Calculated properties

formula; symmetry; method; remark; result; measured
ordered Mg0.5Hg1.5F3; R32, No. 155; r²SCAN+rVV10; -; magnetic moment 0.00 μB per atom; -
InCsSBr2; P21/c, No. 14; r²SCAN+rVV10; -; average volume per atom 36.1 Å^3/atom; -
ZnLi2O2; P42/nmc, No. 137; HSE06; -; heat of formation -1.73 eV per atom; -
Cu2Mg2Sr3P4; P-3m1, No. 164; PBE; -; "largest principal effective mass of holes 31.23 m_e; hole DOS mass 0.95 m_e; energy separation to the next band at the valence band maximum 0.00 eV; minimum energy spacing between the highest and second-highest valence bands near the band edge 0.00 eV; n-type Fermi surface complexity factor N_v*K* 2.9"; -
cubic sodium molybdate; -; r2SCAN; -; "highest Γ-point phonon frequency without LO–TO splitting 910 cm⁻¹; position of the strongest Raman peak between 700 and 1400 cm⁻¹ 910 cm⁻¹; scattering efficiency S of the strongest band at Raman shifts from 700 to 1400 cm⁻¹ 105.4 10⁻⁹ per cm and steradian; differential Raman cross-section per unit volume summed over all non-LO lines between 700 and 1400 cm⁻¹ 140.4 10⁻⁹ per cm and steradian; integrated intensity of the strongest Raman peak between 700 and 1400 cm⁻¹ relative to the whole spectrum 41 %"; highest zone-centre phonon = 888 cm⁻¹ (cubic spinel, powder, 300 K, Raman spectroscopy)
Pd5AlI2; I4/mmm; r²SCAN+rVV10; -; "ρ 8.33 g/cc; ΔE vs. competing phases 6 meV/atom; cohesive energy of the solid 4.04 eV per atom; electronic DOS g(E_F) 0.33 per eV per atom"; density = 8.405 g/cm³ (single crystal, X-ray density, X-ray diffraction)
Hf2Lu3Cs3S10; Cm, No. 8; HSE06; -; "calculated smallest valence-to-conduction band separation at the same k-point 3.25 eV; calculated fundamental gap including spin–orbit effects 2.82 eV"; -
titanium trihydride (TiH3); Pm-3n, No. 223; LDA; -; magnetic moment 0.00 μB per atom; -
aluminium niobate (AlNbO4); P2/c, No. 13; r2SCAN; without LO-TO splitting; highest Γ-point phonon frequency 848 cm⁻¹; -
CaAu2; I4/mmm; PBE; -; average volume per atom 21.9 Å^3/atom; CaAu2 (Imma): volume = 21.88 Å³/atom (diffraction)
OsSr2N3; Immm, No. 71; r²SCAN, from the Fermi surface; -; average unscreened plasma frequency 3.21 eV; -
Ca11Si4O18S; I4/mmm; r²SCAN with independent particles and HSE06's gap; -; "IPA optical dielectric constant 3.05; reciprocal dispersive power 42.7; polarization anisotropy of the absorption onset 0.26 eV; abs. coeff. (589 nm) 0.00 per μm"; -
Cs2Br3Cl3; Pmc21; r²SCAN+rVV10; -; "ρ 3.61 g/cc; ΔE vs. competing phases 20 meV/atom; cohesive energy of the solid 2.51 eV per atom"; -
half-Heusler lithium zinc antimonide; -; r²SCAN+rVV10; -; average volume per atom 20.1 Å^3/atom; -
tetragonal Nb4N3; -; r2SCAN; -; smallest principal value of the phonon-limited resistivity tensor at room temperature 33.38 μΩ cm; -
ZnCd6Tm2; C2/m, No. 12; r2SCAN; 4f moments left out; magnetic moment 0.00 μB per atom; -